F4Si (I-43m), parts: molecules | PBE+D3 | volume in PBE+D3 16.86 Å³ per atom | lattice energy in PBE+D3 28.6 kJ/mol | lattice energy in PBE+D3, without its dispersion term 7.5 kJ/mol [experiment: volume = 15.83 Å³/atom (diffraction)]